Simulation summary

formula; space group; functional; mean atomic volume [A^3/atom]; measured
O'3-NaNiO2; C2/m; rVV10; 10; volume = 9.98 Å³/atom (diffraction)
orthorhombic Ba2O4Si; -; r2SCAN; 16; volume = 15.84 Å³/atom (diffraction)
Sr2AlNbO6; Fm-3m; HSE06+D3; 11; -
MgSe4SnSr; Fdd2, No. 43; LDA; 27; volume = 28.47 Å³/atom (293 K, diffraction)
Ni2SiO4; Fd-3m; BEEF-vdW; 10; volume = 9.30 Å³/atom (296 K, diffraction)
Zn2MoO4(SeO3); P21; MS2; 14; volume = 13.87 Å³/atom (293 K, diffraction)
ferroelectric NNaO2; -; optB86b-vdW; 13; volume = 13.92 Å³/atom (diffraction)
Fe2GaMn; Fm-3m, No. 225; HSEsol; 13; -
cubic CdF2; -; r2SCAN+rVV10; 13; volume = 13.03 Å³/atom (diffraction)
MgZn2-type Al2Hf; -; r2SCANh; 17; -
C; Fd-3m, No. 227; PBE0; 6; volume = 5.67 Å³/atom (303 K, diffraction)
Br2Ti; P-3m1, No. 164; r2SCAN+rVV10; 26; -